Calculations on NbGe2 (I4/mmm) with PBE yield a calculated density of 7.960 g/cm^3, a mean NN distance of 2.784 Å, a lattice parameter a of 3.403 Å, a unit cell dimension c of 8.578 Å and a mean distance d_avg of the 10 nearest atoms from the Ge site of 2.815 Å. Experiment gives NbGe2 (CrSi2 type, P6222) a density of 8.2 g/cm³ (x-ray density).

Calculations on In5 Li6 Sn1 (P3m1) with PBE yield a calculated density of 4.805 g/cm^3, a mean NN distance of 2.946 Å, a lattice parameter a of 4.969 Å, a unit cell dimension c of 11.87 Å and a mean distance d_avg of the 8 nearest atoms from the Sn site of 3.023 Å.

With PBE, we obtain for Cu1 Ir2 (I4/mcm) a calculated density of 17.79 g/cm^3, a mean NN distance of 2.415 Å, a lattice parameter a of 6.184 Å, a unit cell dimension c of 4.372 Å and a mean distance d_avg of the 5 nearest atoms from the Ir site of 2.596 Å.

Calculations on Hf1 Mo1 N1 (P3m1) with PBEsol yield a calculated density of 11.85 g/cm^3, a mean NN distance of 2.145 Å, a lattice parameter a of 3.130 Å, a unit cell dimension c of 4.766 Å and a mean distance d_avg of the 6 nearest atoms from the N site of 2.158 Å.

With PBEsol, we obtain for Hf1 Nb1 Si2 (Immm) a calculated density of 8.375 g/cm^3, a mean NN distance of 2.627 Å, a lattice parameter a of 3.671 Å, a b-axis length of 4.680 Å, a unit cell dimension c of 7.561 Å and a mean distance d_avg of the 12 nearest atoms from the Hf site of 2.873 Å.

Calculations on MnCoB2 (P21/m) with PBEsol yield a calculated density of 7.207 g/cm^3, a mean NN distance of 1.951 Å, a lattice parameter a of 3.970 Å, a b-axis length of 3.005 Å, a unit cell dimension c of 5.234 Å and a β (conventional cell) of 90.66 degrees.

Calculations on As2AlN3 (R3) with PBEsol yield a calculated density of 4.625 g/cm^3, a mean NN distance of 1.902 Å, a lattice parameter a of 6.185 Å, a unit cell dimension c of 14.23 Å and a mean distance d_avg of the 4 nearest atoms from the As site of 2.160 Å.

Calculations on AlBSb2 (P-6m2) with PBE+D3(BJ) yield a calculated density of 5.278 g/cm^3, a mean NN distance of 2.314 Å, a lattice parameter a of 3.759 Å, a unit cell dimension c of 28.93 Å and a mean distance d_avg of the 3 nearest atoms from the Sb site of 2.467 Å.

Calculations on Ge2SSe (P21/c) with r2SCAN+rVV10 yield a calculated density of 4.726 g/cm^3, a mean NN distance of 2.458 Å, a lattice parameter a of 7.407 Å, a b-axis length of 4.485 Å, a unit cell dimension c of 10.84 Å and a β (conventional cell) of 90.09 degrees.

Calculations on MgO2 (P42/mnm) with PBE yield a calculated density of 2.647 g/cm^3, a mean NN distance of 1.995 Å, a lattice parameter a of 4.761 Å, a unit cell dimension c of 3.117 Å and a closest interatomic contact involving magnesium of 1.995 Å. In experiments on MgO2 (Pa-3), the density is 3.3 g/cm³.

With PBE, we obtain for Al1 Pb1 Pt3 Zn3 (Amm2) a calculated density of 12.48 g/cm^3, a mean NN distance of 2.595 Å, a lattice parameter a of 3.608 Å, a b-axis length of 8.741 Å, a unit cell dimension c of 8.570 Å and a mean distance d_avg of the 10 nearest atoms from the Pb site of 3.006 Å.

Calculations on Al2 As2 In2 P1 Sb1 (C2) with PBE yield a calculated density of 4.498 g/cm^3, a mean NN distance of 2.505 Å, a lattice parameter a of 13.31 Å, a b-axis length of 6.020 Å, a unit cell dimension c of 6.023 Å and a β (conventional cell) of 116.2 degrees.

With PBEsol, we obtain for Co1 Ga3 (P42/mnm) a calculated density of 7.282 g/cm^3, a mean NN distance of 2.350 Å, a lattice parameter a of 6.193 Å, a unit cell dimension c of 6.377 Å and a mean distance d_avg of the 8 nearest atoms from the Co site of 2.402 Å. Experimentally, it has a = 6.237, c = 6.435 Å (diffraction).

With rVV10, we obtain for GeBi2Sb2S7 (P3m1) a calculated density of 5.272 g/cm^3, a mean NN distance of 2.764 Å, a lattice parameter a of 4.008 Å, a unit cell dimension c of 21.70 Å and a mean distance between the S site and its first-shell neighbors of 2.844 Å.

Calculations on Al1 As1 P1 Sb1 (R3m) with LDA yield a calculated density of 4.059 g/cm^3, a mean NN distance of 2.462 Å, a lattice parameter a of 3.871 Å, a unit cell dimension c of 24.07 Å and a mean distance d_avg of the 4 nearest atoms from the Sb site of 2.865 Å.

Calculations on rubidium hexaiodostannate(IV) (Fm-3m) with PBE yield a calculated density of 4.165 g/cm^3, a mean NN distance of 3.192 Å, a lattice parameter a of 11.88 Å and a mean distance between the I site and its first-shell neighbors of 2.904 Å. In experiments on it, a = 11.6 Å (K2PtCl6 type).

Calculations on Ba2 O6 Pb1 Ti1 (Fm-3m) with PBEsol yield a calculated density of 7.451 g/cm^3, a mean NN distance of 2.169 Å and a mean distance d_avg of the 6 nearest atoms from the Ti site of 1.958 Å.

Calculations on Hg2 Mg2 Se1 Te3 (Fmm2) with r2SCAN yield a calculated density of 5.769 g/cm^3, a mean NN distance of 2.698 Å, a lattice parameter a of 9.096 Å, a b-axis length of 9.121 Å, a unit cell dimension c of 12.65 Å and a mean distance d_avg of the 4 nearest atoms from the Hg site of 2.810 Å.

Calculations on TaZrN2 (P-6m2) with PBEsol yield a calculated density of 11.28 g/cm^3, a mean NN distance of 2.213 Å, a lattice parameter a of 3.037 Å, a unit cell dimension c of 5.532 Å and a mean distance d_avg of the 6 nearest atoms from the Ta site of 2.192 Å.

Calculations on CdIn2SiO4 (P-3m1) with PBE+D3(BJ) yield a calculated density of 6.180 g/cm^3, a mean NN distance of 2.017 Å, a lattice parameter a of 2.989 Å, a unit cell dimension c of 15.08 Å and a mean distance d_avg of the 6 nearest atoms from the Si site of 1.919 Å.

Calculations on CuRh2Se4 (Fd-3m) (-0.8% biaxial strain in the (001) plane) with r2SCAN yield a calculated density of 7.153 g/cm^3, a mean NN distance of 2.412 Å, a shortest Rh–X distance (X in the first shell) of 2.481 Å, a distance from Rh to its farthest first-shell neighbor of 2.487 Å and an out-of-plane strain normal to (001) of 0.851 %.

With PBEsol, we obtain for Hf1 O6 Sn1 Sr2 (I4/m) a calculated density of 7.064 g/cm^3, a mean NN distance of 2.165 Å, a lattice parameter a of 5.699 Å, a unit cell dimension c of 8.228 Å and a mean distance d_avg of the 6 nearest atoms from the Sn site of 2.058 Å.

With PBE, we obtain for K2HgSiSe4 (I-4) a calculated density of 4.125 g/cm^3, a mean NN distance of 2.635 Å, a lattice parameter a of 7.627 Å, a unit cell dimension c of 8.618 Å and a mean distance d_avg of the 4 nearest atoms from the Hg site of 2.715 Å.

With PBE, we obtain for Cd3 O4 Zn1 (P-43m) a calculated density of 6.138 g/cm^3, a mean NN distance of 2.096 Å, a lattice parameter a of 5.016 Å and a mean distance d_avg of the 4 nearest atoms from the O site of 2.176 Å.